Crystal	Space group	Case	Functional	Remark	Result	experimental value
spinel GeFe2O4	-	(111) in-plane biaxial strain of -0.75%	DFT-PBEsol	doubtful	mean in-plane stress, positive in tension -1.603 GPa	-
chalcopyrite copper gallium diselenide	-	uniaxially strained by +1% along [110]	DFT-PBEsol	-	mean transverse strain -0.302 %	-
C54-titanium disilicide	-	-	WC	-	volume 13.9 Å³ per atom	volume = 14.14 Å³/atom (diffraction)
BiIn2GaO6	R3	-	DFT-PBE	doubtful	hole mass (harmonic mean over directions) 1.994 m_e	-
bunsenite (nickel oxide)	-	(110) in-plane biaxial strain of -1.6%	DFT-PBEsol	not the ground state	density of states within about 0.2 eV of the Fermi level 0.759 states/eV per atom; mean Fermi velocity 3.130 10⁵ m/s; spin polarisation near the Fermi level -9.91 %; largest spin moment on one atom 1.286 μB	unstrained NiO (Fm-3m): ordered moment = 1.8 μB (for Ni, neutron diffraction)
ordered Sn1.5Si1.5N4	Pm	(010) in-plane biaxial strain of +1.2%	DFT-r2SCAN	-	longest distance from N to its first shell of neighbours 2.019 Å	-
molybdenum disulfide	-	2D sheet, -2% uniaxial strain along the shortest lattice vector	GFN1-xTB (tight binding)	-	lowest optical phonon at the zone centre (negative if imaginary) 241.4 cm⁻¹	-
R8 Si	R-3	-	MACE-MPA-0 (machine-learned potential)	doubtful: this method may have relaxed the cell to another structure than the given one	volume 18.4 Å³ per atom	Si (Fd-3m): volume = 20.02 Å³/atom (298 K, diffraction)
fcc gold	-	-	DFT-r2SCAN	-	density of states within about 0.2 eV of the Fermi level 0.272 states/eV per atom; mean Fermi velocity 14.16 10⁵ m/s; shear modulus (Hill average) 18.38 GPa; Young's modulus (Hill average) 53.06 GPa; elastic constant C11 170.6 GPa; elastic constant C12 148.9 GPa	shear modulus = 27 GPa (approximate value), Young's modulus = 77 GPa (293 K), C11 = 186 GPa (single crystal, 298 K, adiabatic), C12 = 169.7 GPa (single crystal, 0 K)
MgZn2O3	Cm	uniaxially strained by +2% along [010]	LAK	-	mean electron effective mass 0.26 electron masses	-
Sr2H2ClBr	P4mm	under an applied pressure of 16 GPa	GW (G0W0@LDA)	-	theoretical smallest direct gap 4.678 eV	-
tin nitride	P31c	-	DFT-PBE	-	shear modulus (Hill average) 44.19 GPa; Young's modulus (Hill average) 117.0 GPa; elastic constant C11 171.4 GPa; elastic constant C12 82.95 GPa; elastic constant C13 76.63 GPa	Sn3N4 (γ, spinel, Fd-3m): shear modulus = 64 GPa (nanoindentation)
ZrRe2	P63/mmc	-	DFT-r2SCAN	-	density of states within about 0.4 eV of the Fermi level 0.854 states/eV per atom	-
Al4P2AsSb	Pmm2	-1% biaxial strain in the (010) plane	GFN1-xTB (tight binding)	-	volume 21.9 Å³ per atom	-
SnGe2N4	Imma	-	r²SCAN+rVV10	-	hole mass (harmonic mean over directions) 0.707 m_e	-
WC-type hafnium monosulfide	-	-	DFT-PBEsol	-	density of states within about 0.2 eV of the Fermi level 0.071 states/eV per atom	-
Y2RhZn	P4/mmm	+3% biaxial strain in the (001) plane	MACE-MPA-0 (machine-learned potential)	without LO-TO splitting	highest zone-center phonon frequency 159 cm⁻¹	-
cubic silver oxide	-	-	DFT-PBEsol	-	lattice constant a 4.704 Å; density 7.394 g/cm³; mean distance to the nearest neighbour 2.037 Å	a = 4.72 Å (cubic, 298 K), density = 7.14 g/cm³ (298 K)
ordered Ga0.5Al0.5Sb	P-4m2	-	GW (G0W0@PBEsol)	-	theoretical smallest direct gap 1.220 eV	-
B31 nickel monosilicide	-	(001) in-plane biaxial strain of -0.5%	GFN1-xTB (tight binding)	doubtful: it relaxed to a cell whose proportions differ from the given one's by over 8%	energy relative to the unstrained cell 0.383 meV/atom; mean in-plane stress, positive in tension -0.602 GPa	-
YLuAl2O6	I-42m	under an applied pressure of 20 GPa	DFT-PBE	-	lattice constant a 5.053 Å; lattice constant c 7.290 Å; density 7.384 g/cm³; mean distance to the nearest neighbour 1.918 Å; shortest distance from Al to its first shell of neighbours 1.822 Å; longest distance from Al to its first shell of neighbours 1.841 Å	-
Y2AlSi2	Immm	-	DFT-PBEsol	-	volume 19.8 Å³ per atom	volume = 20.17 Å³/atom (diffraction)
LiI	P63mc	-2.25% biaxial strain in the (0001) plane	DFT-PBE	-	theoretical smallest direct gap 4.486 eV	LiI (P63mc): optical gap = 6.12 eV (film, exciton spectrum)
L12 Ni3Mn	Pm-3m	-	DFT-PBE	-	density of states within about 0.2 eV of the Fermi level 1.015 states/eV per atom; mean Fermi velocity 2.384 10⁵ m/s; spin polarisation near the Fermi level 5.65 %; largest spin moment on one atom 3.148 μB	ordered moment = 3.18 μB (for Mn, ordered alloy, average Mn moment)